DFT results

InGa3N2Sb2 (Cm), (010) surface, 7.6 Å film / HSE / theoretical energy gap 1.36 eV
boron monoselenide (BSe) (R3m, rhombohedral), sheet, 4-layer stack / HSE06+D3 / theoretical energy gap 2.98 eV
Th2NBiO (I-4m2, tetragonal), (100) surface plane, 8.1 Å thick / mBEEF / theoretical energy gap 0.00 eV
NbRu4CuAl4 (Amm2, orthorhombic), (010) surface plane, 4.2 Å thick / GGA-PBEsol / theoretical energy gap 0.00 eV
Cs2N3Cl (P4/mbm, tetragonal) / M06-SX / theoretical energy gap 5.32 eV
Au4CuGa (Cmmm, orthorhombic), (010) surface plane, 5.4 Å thick / r²SCAN+D3(BJ)-ATM / theoretical energy gap 0.00 eV
Ba2Sr2SeTe3 (Cmmm) / HSEsol / theoretical energy gap 2.35 eV
Hf4RhIn (P4/mmm, tetragonal), (110) surface plane, 6.8 Å thick / r²SCAN / theoretical energy gap 0.00 eV
RhSbO4 (P21/c, monoclinic), (010) surface plane, 6.9 Å thick / HSE / theoretical energy gap 2.17 eV
YAsS4 (P-1, triclinic), sheet, 2-layer stack / HSE12 / theoretical energy gap 3.00 eV
BaSrCdAs2 (Cmc21, orthorhombic), (100) surface plane, 9.0 Å thick / HSEsol / theoretical energy gap 1.06 eV
TiTaMoRh (F-43m) / HSEsol+SOC / theoretical energy gap 0.00 eV
Nb5Te (Cmmm, orthorhombic), (010) surface plane, 6.9 Å thick / r²SCAN+SOC / theoretical energy gap 0.00 eV
InAlSe2 (I4/mcm, tetragonal), (100) surface plane, 12.2 Å thick / HSE / theoretical energy gap 0.00 eV
AlTe (C2/m), sheet, 1 layer / rev-vdW-DF2 / theoretical energy gap 1.86 eV
SrBiAs (Cmcm, orthorhombic) / HSE / theoretical energy gap 0.00 eV
InMnF3 (C2/m, monoclinic), (100) surface plane, 16.2 Å thick / HSE (remark: not the ground state) / theoretical energy gap 3.30 eV
Pb2SeTe (I41/amd, tetragonal), (100) surface plane, 12.6 Å thick / HSE / theoretical energy gap 1.40 eV; vs experiment: bulk PbSe0.5Te0.5 (alloy, Fm-3m): band gap 0.3 eV (300 K, optical gap)
TaHf2S4TeSe (Cm, monoclinic) / rVV10 / theoretical energy gap 0.00 eV
Pd2InGa (P4/mmm, tetragonal), (110) surface plane, 8.7 Å thick / MVS / theoretical energy gap 0.00 eV
PtV2Se6 (C2/m, monoclinic), sheet, 2-layer stack / HSE06+D3(BJ) / theoretical energy gap 0.00 eV
Sr2ZnPAs (Cmc21, orthorhombic), (100) surface plane, 4.2 Å thick / HSE / theoretical energy gap 0.85 eV
RbLi2YCl6 (R-3, rhombohedral), (11-20) surface plane, 13.0 Å thick / HSE / theoretical energy gap 6.11 eV
Cd5S3Se2 (Imm2, orthorhombic), (010) surface plane, 10.5 Å thick / HISS / theoretical energy gap 2.69 eV
Mg3Au2In (P4/mmm, tetragonal), (101) surface plane, 6.3 Å thick / HSE / theoretical energy gap 0.00 eV
LaFeCoB2 (I-4m2, tetragonal) / HSE / theoretical energy gap 0.00 eV
TaPt2Ni (Pmmn, orthorhombic), (100) surface plane, 6.6 Å thick / r²SCAN / theoretical energy gap 0.00 eV
MnPtF6 (R-3, rhombohedral) / HSE12s (remark: not the ground state) / theoretical energy gap 3.34 eV
GaB2As2Sb (Imm2, orthorhombic), (100) surface plane, 3.5 Å thick / GGA-PBEsol / theoretical energy gap 1.13 eV
Ir2Ni2Cu2AlGa5 (I4mm) / GGA-PBEsol / theoretical energy gap 0.00 eV
HfRhPdSn (F-43m, cubic), (110) surface plane, 6.9 Å thick / HSE03 / theoretical energy gap 0.00 eV
Rb2Cd2OSe2 (C2/m, monoclinic), (010) surface plane, 4.3 Å thick / GGA-PBEsol / theoretical energy gap 1.39 eV